Computed values

Task: estimate the DFT (r2SCAN) result for BZO (space group R-3c, No. 167).
Answer: formation energy -3.60 eV/atom
Experimentally, BaZrO3 (cubic perovskite, Pm-3m) has a formation enthalpy of -1779 kJ/mol, or -3.688 eV/atom (powder, 298.15 K, bomb calorimetry).